We ran PBE+U on Ba2MnMoO6 (Fm-3m) (remark: doubtful: the moment doesn't fit the electron count, so bands are partly filled on this k-mesh) and found that its highest spin moment of any atom is 4.006 Bohr magnetons. In the lab, it shows an ordered moment of 3.87 μB (for Mn, 1.5 K, neutron powder diffraction).